At the hybrid DFT (HSE06) level, a neutral Ge self-interstitial (Ge_i) in ordered Sn0.1Ge0.3Si0.6 (I-4m2) (periodic cell with 30 atoms) shows a calculated maximum gap around the Fermi energy of 0.365 eV and a calculated gap between the highest occupied and lowest unoccupied levels of 0.000 eV.
According to DFT-PBEsol, KAg2PSe4 (I-42m) has a calculated maximum gap around the Fermi energy of 0.288 eV and a calculated gap between the highest occupied and lowest unoccupied levels of 0.288 eV.
According to r2SCAN+rVV10, a Se-on-Mg substitution (Se_Mg) (6-fold site) in Mg3Nb6O11 (P-3m1) (1 in every 6 substituted) has a calculated maximum gap around the Fermi energy of 0.503 eV and a calculated gap between the highest occupied and lowest unoccupied levels of 0.000 eV.
According to r2SCAN+D3(BJ)-ATM, a neutral Li-on-Al antisite (Li_Al) in LiZn2AlO4 (I-42m) (periodic cell with 40 atoms) has a calculated maximum gap around the Fermi energy of 2.933 eV and a calculated gap between the highest occupied and lowest unoccupied levels of 0.000 eV.
According to hybrid DFT (HSE06), a C-on-N substitution (C_N) (site 2 of 2) in Ga5N2P2As (Imm2) (1 in every 10 substituted) has a calculated maximum gap around the Fermi energy of 1.143 eV and a calculated gap between the highest occupied and lowest unoccupied levels of 0.000 eV.
According to DD-RSH-CAM, Pb4AsI5 (P-1) has a calculated maximum gap around the Fermi energy of 1.426 eV and a calculated gap between the highest occupied and lowest unoccupied levels of 1.426 eV.
At the B3PW91 level, a P-on-O substitution (P_O) in cubic perovskite BaZrO3 (8.33% P-doped) shows a calculated maximum gap around the Fermi energy of 2.591 eV, a calculated gap between the highest occupied and lowest unoccupied levels of 0.000 eV, a net spin magnetisation per cell of 1 μB and a largest local magnetic moment (spin contribution) of 0.342 μB. In experiments on undoped BaZrO3 (cubic perovskite, Pm-3m), the band gap is 4.74 eV (UV-visible transmittance).
According to hybrid DFT (HSE06), a Sb-on-S substitution (Sb_S) in K2MoO2S2 (C2/c) (1 in every 8 substituted) (remark: doubtful: a missing or small moment may come from starting with too little spin, or none) has a calculated maximum gap around the Fermi energy of 0.926 eV, a calculated gap between the highest occupied and lowest unoccupied levels of 0.000 eV, a net spin magnetisation per cell of 0.000 μB and a largest local magnetic moment (spin contribution) of 0.000 μB.
According to DFT (r2SCAN), a Ba-on-Sr substitution (Ba_Sr) in Sr6TiO8 (Fm-3m) (1 in every 12 substituted) has a calculated maximum gap around the Fermi energy of 3.320 eV and a calculated gap between the highest occupied and lowest unoccupied levels of 3.320 eV.
According to DFT (r2SCAN), a neutral Cd-on-Te antisite (Cd_Te) (site 2 of 3) in Mg2Cd3HgTe6 (P-4m2) (periodic cell with 24 atoms) has a calculated maximum gap around the Fermi energy of 0.721 eV and a calculated gap between the highest occupied and lowest unoccupied levels of 0.000 eV.
According to hybrid DFT (HSE06), neutral O in an interstitial position (O_i) in ScInAl6N8 (P3m1) (periodic cell with 48 atoms) has a calculated maximum gap around the Fermi energy of 2.721 eV and a calculated gap between the highest occupied and lowest unoccupied levels of 2.721 eV.
At the PBEsol+SOC level, O1-NiO2 (P-3m1) shows a calculated maximum gap around the Fermi energy of 0.784 eV and a calculated gap between the highest occupied and lowest unoccupied levels of 0.784 eV.
According to r2SCANh, a Cr-on-Y substitution (Cr_Y) in YVO4 (I41/amd) (1 in every 8 substituted) has a calculated maximum gap around the Fermi energy of 3.747 eV, a calculated gap between the highest occupied and lowest unoccupied levels of 3.747 eV, a net spin magnetisation per cell of 3 μB and a largest local magnetic moment (spin contribution) of 2.628 μB. When undoped YVO4 (I41/amd) is measured, the band gap is 3.7 eV (phosphor host, Eu activated).
At the DFT (r2SCAN) level, the neutral Sc vacancy (V_Sc) (6-fold site) in Sc3AlO6 (C2/m) (periodic cell with 40 atoms) shows a calculated maximum gap around the Fermi energy of 3.345 eV and a calculated gap between the highest occupied and lowest unoccupied levels of 0.000 eV.
At the hybrid DFT (HSE06) level, an Ag-on-Mg substitution (Ag_Mg) in K2MgC2O6 (R-3m) (1 in every 4 substituted) shows a calculated maximum gap around the Fermi energy of 5.147 eV, a calculated gap between the highest occupied and lowest unoccupied levels of 0.503 eV, a net spin magnetisation per cell of 1 μB and a largest local magnetic moment (spin contribution) of 0.511 μB.
According to HSEsol, CaLa2ZrO6 (P21/c) has a calculated maximum gap around the Fermi energy of 6.093 eV and a calculated gap between the highest occupied and lowest unoccupied levels of 6.093 eV.